Calculated properties

Compound	Symmetry	Case	experiment	Theory	Remark	Result
AlCdLaY	F-43m, no. 216	same cell size and shape as MgLaYAl	-	PET-MAD-S 1.6 (machine-learned potential)	-	minimum optical phonon frequency ω_min at the Γ point (imaginary modes negative) 88.04 1/cm
Sb4Ta	C2/c, no. 15	same cell size and shape as VSb4	-	DFT-HSE06	doubtful: it relaxed to a cell whose proportions differ from the given one's by over 8%	mean density of states in a window of roughly ±0.2 eV centred on E_F 0.426 states/eV per atom
AsMgPd5	P4/mmm, no. 123	-	-	DFT-HSE06	-	K_0 146 GPa
Sr2AlO3H	I4mm	+3% biaxial strain in the (110) plane	-	HSE06+BSE	-	binding energy of the first direct exciton 0.649 eV; lowest bright exciton energy 4.989 eV; 589 nm refractive index with excitonic contributions included 2.019
Pb5Se6Zn	C2/m, no. 12	same cell size and shape as CdPb5Se6	-	DFT-PBEsol	doubtful	average high-frequency dielectric constant 19.55; long-wavelength index of refraction (isotropic average) 4.421
SrTiF5	C2/c	at 6 GPa	-	r²SCANh	-	largest atomic spin magnetic moment 0.748 μB
CY2	Cmcm, no. 63	-	-	DFT-HSE06	-	mean density of states in a window of roughly ±0.2 eV centred on E_F 0.548 states/eV per atom
BiAsTe3	P21/m	-	-	r²SCAN+SOC	-	computed electronic band gap 0.22 eV
NbW5V2	I4/mmm	-	-	PET-OMAD-S (machine-learned potential)	-	atomic volume 15.2 Å3/atom
VZnZr2	P4/mmm, no. 123	-	-	AM05	-	mean density of states in a window of roughly ±0.2 eV centred on E_F 1.400 states/eV per atom; avg. Fermi velocity v_F 2.623 10⁵ m/s
hexagonal WC	P-6m2	+2.4% uniaxial strain along [0001]	unstrained WC (P-6m2): volume 10.32 Å³/atom (diffraction)	DFT-HSE06	-	atomic volume 10.5 Å3/atom
AlBInSb3	P3m1, no. 156	-	-	MS0	-	atomic volume 27.3 Å3/atom
chalcopyrite-type GeP2Zn	-	+0.5% equibiaxial strain in (110)	-	DFT (LDA)	-	strain energy E_s 0.583 meV atom⁻¹; half-trace of the in-plane stress tensor (compression negative) 0.961 GPa
15R-SiC	R3m	at 10 GPa	SiC (P3m1) at ambient pressure: volume 10.35 Å³/atom (diffraction)	PET-OMat-S (machine-learned potential)	-	atomic volume 10.0 Å3/atom
PtTi8Zn3	C2/m, no. 12	-	-	DFT-r2SCAN	-	average distance from Pt to its 8 nearest neighbors 2.747 Å; average distance from Zn to its 8 nearest neighbors 2.741 Å
LaMnBiO6	P312	-	-	DFT (LDA)	not the ground state	atomic volume 13.5 Å3/atom
Bi4Sc7Zr	I-42m, no. 121	-	-	r²SCAN+SOC	-	mean density of states in a window of roughly ±0.4 eV centred on E_F 0.828 states/eV per atom
C3Cd2N6Sr	C2/m, no. 12	-	-	DFT-r2SCAN	-	atomic volume 14.4 Å3/atom
BiGeY	Cmcm, no. 63	-	-	SevenNet-l3i5 (machine-learned potential)	-	minimum optical phonon frequency ω_min at the Γ point (imaginary modes negative) 29.05 1/cm
Mg3CdS4	Cmmm	-	-	DFT-r2SCAN	-	atomic volume 18.3 Å3/atom
ordered FrLiHgTe1.5Se0.5	C2, no. 5	-	-	DFT-PBEsol	-	atomic volume 32.0 Å3/atom
tetragonal perovskite O3PbTi	-	+4.5% equibiaxial strain in (110)	-	SCAN+rVV10	-	strain energy E_s 29.44 meV atom⁻¹; half-trace of the in-plane stress tensor (compression negative) 8.174 GPa
Ba2YAlO5	Imma	-	-	MACE-MPA-0 (machine-learned potential)	-	ΔH_f -3.17 eV/atom
2H-GaP	-	-	GaP (F-43m): hole mobility 150 cm²/(V s) (300 K, handbook's upper value for pure samples), hole mobility 135 cm²/(V s) (295 K, Hall mobility); GaP (zincblende, F-43m): hole mobility 150 cm²/(V s) (300 K)	PBEsol on HSE06 bands with spin–orbit coupling	-	hole mobility within the (001) plane at 300 K 269.4 cm² V⁻¹ s⁻¹; mobility of holes in the c direction at 300 K 176.5 cm² V⁻¹ s⁻¹; in-plane averaged hole mobility μ_h (strained plane, T = 300 K) 223.0 cm² V⁻¹ s⁻¹; hole mobility perpendicular to the strained plane at 300 K 269.4 cm² V⁻¹ s⁻¹
MgSn2Te3	P-3m1, no. 164	-	-	MACE-MPA-0 (machine-learned potential)	-	Hill shear modulus 21.23 GPa; aggregate Young's modulus Y (VRH) 54.15 GPa; elastic stiffness c11 64.23 GPa; elastic stiffness c12 23.30 GPa; elastic stiffness c13 30.63 GPa; elastic stiffness c33 64.85 GPa
WNiIrRh	I-4m2	-	-	DFT-PBEsol	-	atomic volume 13.4 Å3/atom
AlFK2O2	P-3m1, no. 164	same cell size and shape as K2RhO2F	-	PET-OMat-S (machine-learned potential)	-	minimum optical phonon frequency ω_min at the Γ point (imaginary modes negative) 55.57 1/cm
InB3P3Sb	P3m1	-	-	SevenNet-0 (machine-learned potential)	-	atomic volume 16.1 Å3/atom
AuCsMgS2	Cmme, no. 67	-	-	DFT-r2SCAN	-	atomic volume 27.4 Å3/atom
Mo5Ta4	P-3m1, no. 164	-	-	DFT-r2SCAN	-	electrical resistivity at 300 K 5.3 micro-ohm cm
AlAsSeSi	P3m1, no. 156	-	-	DFT (LDA)	-	atomic volume 23.1 Å3/atom
BaSrCu	I4mm	-	-	DFT-r2SCAN	-	ΔH_f 0.05 eV/atom